Computed values

Mg1 O3 Pt1 (R3c, rhombohedral); HSE06 hybrid DFT; a-axis length: 5.128 Å; unit-cell parameter c: 13.65 Å; theoretical density: 8.569 g/cm³; mean nearest-neighbor separation: 2.002 Å; mean bond length at the Mg site for 6-fold coordination: 2.067 Å
Ag1 Al1 S4 Sn1 (I-4, tetragonal), biaxial ε∥ = -0.8%, (001) plane; r2SCAN meta-GGA; a-axis length: 5.741 Å; unit-cell parameter c: 10.21 Å; theoretical density: 3.768 g/cm³; mean nearest-neighbor separation: 2.324 Å; shortest Sn–neighbor distance in the first coordination shell: 2.414 Å; first-shell Sn bond distance (max.): 2.414 Å
Ag1 Au1 N4 Te2 (P-1, triclinic), +0.75% uniaxial strain parallel to [010]; HSE06+D3; a-axis length: 4.052 Å; b: 6.537 Å; unit-cell parameter c: 8.590 Å; theoretical density: 4.550 g/cm³; mean nearest-neighbor separation: 1.848 Å; shortest Te–neighbor distance in the first coordination shell: 2.564 Å
B3P2Sb (P3m1), +0.75% biaxial strain in the (0001) plane; r2SCAN meta-GGA; a-axis length: 3.408 Å; unit-cell parameter c: 8.307 Å; theoretical density: 4.295 g/cm³; mean nearest-neighbor separation: 1.998 Å; shortest Sb–neighbor distance in the first coordination shell: 2.159 Å; first-shell Sb bond distance (max.): 2.296 Å
Au1 Rh3 Zn2 (P4/mmm, tetragonal); r2SCAN meta-GGA; a-axis length: 2.971 Å; unit-cell parameter c: 9.608 Å; theoretical density: 12.46 g/cm³; mean nearest-neighbor separation: 2.603 Å; mean bond length at the Rh site for 12-fold coordination: 2.753 Å
ordered Cd0.75Hg0.25Te (P-43m, cubic); r2SCAN meta-GGA; a-axis length: 6.561 Å; theoretical density: 6.162 g/cm³; mean nearest-neighbor separation: 2.840 Å
B4 Ta3 (Immm, orthorhombic); r2SCAN meta-GGA; a-axis length: 3.135 Å; b: 3.285 Å; unit-cell parameter c: 14.01 Å; theoretical density: 13.49 g/cm³; mean nearest-neighbor separation: 2.063 Å; mean bond length at the B site for 2-fold coordination: 1.832 Å; vs expt.: a = 3.133 Å (on the paper's own axes), density 13.6 g/cm³ (Nb3B4 type, X-ray)
F6 Li1 Ru1 (R-3, rhombohedral); r2SCAN meta-GGA; a-axis length: 5.031 Å; unit-cell parameter c: 13.50 Å; theoretical density: 3.738 g/cm³; mean nearest-neighbor separation: 1.885 Å; vs expt.: a = 5.074, c = 13.524 Å (299 K, synchrotron powder XRD)
L12 Ag3In; r2SCAN meta-GGA; a-axis length: 4.188 Å; theoretical density: 9.908 g/cm³; mean nearest-neighbor separation: 2.962 Å; shortest Ag–neighbor distance in the first coordination shell: 2.962 Å; first-shell Ag bond distance (max.): 2.962 Å; vs expt.: a = 4.144 Å (diffraction)
V8Au (I4/mmm), -1% biaxial strain in the (001) plane; r2SCAN meta-GGA; a-axis length: 8.834 Å; unit-cell parameter c: 3.120 Å; theoretical density: 8.245 g/cm³; mean nearest-neighbor separation: 2.537 Å; shortest V–neighbor distance in the first coordination shell: 2.454 Å; first-shell V bond distance (max.): 3.120 Å
Ag1 Mg4 Rh1 (P4/mmm, tetragonal); r2SCAN meta-GGA; a-axis length: 3.263 Å; unit-cell parameter c: 10.12 Å; theoretical density: 4.745 g/cm³; mean nearest-neighbor separation: 2.761 Å
Au1 Hf4 N2 Sn1 (P-6m2, hexagonal); r2SCAN meta-GGA; a-axis length: 3.258 Å; unit-cell parameter c: 14.12 Å; theoretical density: 13.54 g/cm³; mean nearest-neighbor separation: 2.427 Å
ordered MoSe1.25Te0.75 (P3m1, trigonal); r²SCAN+rVV10; a-axis length: 3.390 Å; unit-cell parameter c: 27.02 Å; theoretical density: 7.172 g/cm³; mean nearest-neighbor separation: 2.595 Å
ordered WGe0.5Si1.5 (Cm, monoclinic); r2SCAN meta-GGA; a-axis length: 8.531 Å; b: 3.240 Å; unit-cell parameter c: 6.484 Å; theoretical density: 10.51 g/cm³; mean nearest-neighbor separation: 2.597 Å; conventional unit-cell parameter β: 112.3 °
P2 Si1 Zr1 (Pm, monoclinic); DFT (PBEsol); a-axis length: 3.650 Å; b: 3.621 Å; unit-cell parameter c: 5.277 Å; theoretical density: 4.594 g/cm³; mean nearest-neighbor separation: 2.361 Å; conventional unit-cell parameter β: 110.1 °
Ga2 Zn1 Zr1 (P4/mmm, tetragonal), under 1.5 GPa; r2SCAN meta-GGA; a-axis length: 4.052 Å; unit-cell parameter c: 3.973 Å; theoretical density: 7.536 g/cm³; mean nearest-neighbor separation: 2.837 Å; mean Zn-site bond distance (CN = 12): 2.847 Å
Cu1 Pt4 (I4/m, tetragonal); r2SCAN meta-GGA; a-axis length: 6.132 Å; unit-cell parameter c: 3.890 Å; theoretical density: 19.16 g/cm³; mean nearest-neighbor separation: 2.701 Å; shortest Cu–neighbor distance in the first coordination shell: 2.713 Å; first-shell Cu bond distance (max.): 2.751 Å
ordered Mg0.4Hg0.2Zn0.4Te (R3m, rhombohedral), under 0.5 GPa; HSE06 hybrid DFT; a-axis length: 4.474 Å; unit-cell parameter c: 54.99 Å; theoretical density: 5.320 g/cm³; mean nearest-neighbor separation: 2.719 Å; shortest Hg–neighbor distance in the first coordination shell: 2.795 Å; first-shell Hg bond distance (max.): 2.809 Å
ordered Ge0.25Si0.75 (P-4m2, tetragonal); r2SCAN meta-GGA; a-axis length: 3.884 Å; unit-cell parameter c: 10.97 Å; theoretical density: 3.148 g/cm³; mean nearest-neighbor separation: 2.372 Å; shortest Si–neighbor distance in the first coordination shell: 2.361 Å; first-shell Si bond distance (max.): 2.394 Å
ordered YSc0.5In0.5N2 (I4/mmm, tetragonal), under 6 GPa; r2SCAN meta-GGA; a-axis length: 4.703 Å; unit-cell parameter c: 9.439 Å; theoretical density: 6.262 g/cm³; mean nearest-neighbor separation: 2.305 Å; shortest N–neighbor distance in the first coordination shell: 2.226 Å; first-shell N bond distance (max.): 2.493 Å
SnNb2O6 (C2/c), -2.4% uniaxial strain along [100]; r2SCAN meta-GGA; a-axis length: 16.76 Å; b: 4.935 Å; unit-cell parameter c: 5.604 Å; theoretical density: 5.740 g/cm³; mean nearest-neighbor separation: 1.906 Å; shortest O–neighbor distance in the first coordination shell: 1.833 Å; vs expt.: SnNb2O6 (C2/c): a = 17.12 Å (film, 20 nm, X-ray diffraction, on the paper's own axes)
Sn1 Ti2 V1 (Ama2, orthorhombic); r2SCAN meta-GGA; a-axis length: 5.129 Å; b: 7.439 Å; unit-cell parameter c: 7.090 Å; theoretical density: 6.516 g/cm³; mean nearest-neighbor separation: 2.624 Å
Ba1 In2 O4 (Fd-3m, cubic), under 4.5 GPa; r2SCAN meta-GGA; a-axis length: 9.544 Å; theoretical density: 6.584 g/cm³; mean nearest-neighbor separation: 2.232 Å; shortest O–neighbor distance in the first coordination shell: 2.201 Å; first-shell O bond distance (max.): 2.421 Å; change in cell volume: -3.374 %
ordered Rb0.5K0.5F (R-3m, rhombohedral); HSE06 hybrid DFT; a-axis length: 3.909 Å; unit-cell parameter c: 19.20 Å; theoretical density: 3.186 g/cm³; mean nearest-neighbor separation: 2.743 Å